DFT results

Calculations on orthorhombic V$_{4}$ZrN$_{5}$ (#71) (+1.2% [100] uniaxial strain) with MACE-MPA-0 (machine-learned potential) yield an average volume per atom of 10 Å^3/atom.
With PBE, we obtain for tetragonal BiNiMg$_{3}$ (#136) an average volume per atom of 22 Å^3/atom.
Calculations on orthorhombic ZnPd$_{2}$ (#63) (at 8 GPa) with PBEsol yield an average volume per atom of 14 Å^3/atom.
Calculations on CdI2-type MgI$_{2}$ with PBEsol+D3 yield an average volume per atom of 33 Å^3/atom. As measured, it has a volume of 34.18 Å³/atom (150 K, diffraction).
With GFN1-xTB (tight binding), we obtain for PbSi3C2Ge2 (P3m1) an average volume per atom of 17 Å^3/atom.
With PET-OMAD-S (machine-learned potential), we obtain for hexagonal MgTl$_{3}$ (#194) (+3% [11$\bar{2}$0] uniaxial strain) an average volume per atom of 27 Å^3/atom.
With PBEsol, we obtain for trigonal PbTiCSn (#156) an average volume per atom of 21 Å^3/atom.
With r²SCAN, we obtain for tetragonal Ga$_{3}$P$_{2}$As (#119) an average volume per atom of 21 Å^3/atom.
Calculations on InAl2F9 (P4/mmm) (at 3 GPa) with LDA yield an average volume per atom of 13 Å^3/atom.
With r²SCAN, we obtain for orthorhombic WPb$_{3}$O$_{5}$BrCl (#63) (biaxially strained by -3% in the (010) plane) an average volume per atom of 19 Å^3/atom.
With LDA, we obtain for wurtzite AlN (P63mc) (-0.75% biaxial strain in the (0001) plane) an average volume per atom of 10 Å^3/atom. In the lab, unstrained AlN (P63mc) shows a volume of 10.43 Å³/atom (diffraction).
Calculations on cubic Al$_{4}$PAs$_{3}$ (#215) with r²SCAN yield an average volume per atom of 22 Å^3/atom.
With PBE+D3(BJ), we obtain for TaW3S7Se (P3m1) (-3% biaxial strain in the (0001) plane) an average volume per atom of 17 Å^3/atom.
With PBE, we obtain for orthorhombic NiGe (#59) an average volume per atom of 13 Å^3/atom. In the lab, NiGe (Pnma) shows a volume of 13.40 Å³/atom (diffraction).
Calculations on alpha-NaOH (relaxed from Cmcm) with PBEsol yield an average volume per atom of 10 Å^3/atom. In experiments on NaOH (P21/m), the volume is 10.98 Å³/atom (diffraction).
Calculations on rhombohedral MoNaSO (#160) (biaxially strained by +2% in the (0001) plane) with r2SCAN+D3(BJ)-ATM yield an average volume per atom of 14 Å^3/atom.
Calculations on TlAlAs2 (P4/mmm) with PET-MAD-S 1.6 (machine-learned potential) yield an average volume per atom of 22 Å^3/atom.
With r²SCAN, we obtain for tetragonal GeSb$_{2}$S$_{4}$ (#119) an average volume per atom of 23 Å^3/atom.
Calculations on CuAu-I ordered InGaAs2 (P-4m2) with r²SCAN yield an average volume per atom of 26 Å^3/atom.
Calculations on brookite TiO$_{2}$ (#61) with SevenNet-l3i5 (machine-learned potential) yield an average volume per atom of 11 Å^3/atom. Experiment gives it a volume of 10.72 Å³/atom (diffraction).
With PBE, we obtain for rhombohedral Si$_{2}$GeSn (#160) (+0.5% [0001] uniaxial strain) an average volume per atom of 25 Å^3/atom.
With GFN1-xTB (tight binding), we obtain for hcp Cu (#194) (relaxed from P$\bar{3}$m1) an average volume per atom of 14 Å^3/atom. Measurements on Cu (Fm-3m) find a volume of 11.83 Å³/atom (diffraction).
Calculations on hexagonal Mn$_{2}$SeTe (#187) (biaxially strained by +0.5% in the (11$\bar{2}$0) plane) with LDA yield an average volume per atom of 20 Å^3/atom.
With PBEsol, we obtain for rhombohedral K$_{2}$TeBr$_{3}$I$_{3}$ (#160) an average volume per atom of 38 Å^3/atom.
Calculations on orthorhombic ZrSi$_{2}$O$_{6}$ (#21) with rigid-ion Morse (force field) yield an average volume per atom of 18 Å^3/atom.
With PET-OMat-S (machine-learned potential), we obtain for monoclinic AlGa$_{5}$P$_{3}$As$_{3}$ (#8) an average volume per atom of 22 Å^3/atom.
Calculations on Pb2Si6CGe7 (P3m1) (at 0.5 GPa) with r²SCAN yield an average volume per atom of 22 Å^3/atom.
With PBEsol, we obtain for Y2InAl2N5 (R3m) an average volume per atom of 12 Å^3/atom.
Calculations on cubic Ru$_{2}$TaTi (#225) with PBE yield an average volume per atom of 15 Å^3/atom.
Calculations on Sn5Ge11 (Pm) (+1.6% biaxial strain in the (001) plane) with PET-OMat-S (machine-learned potential) yield an average volume per atom of 29 Å^3/atom.
With PET-MAD-S 1.6 (machine-learned potential), we obtain for trigonal BiK$_{3}$SbCl$_{9}$ (#156) an average volume per atom of 33 Å^3/atom.
Calculations on rock-salt HgS (Fm-3m) with PBEsol yield an average volume per atom of 20 Å^3/atom. Experimentally, HgS (F-43m) has a volume of 25.05 Å³/atom (diffraction).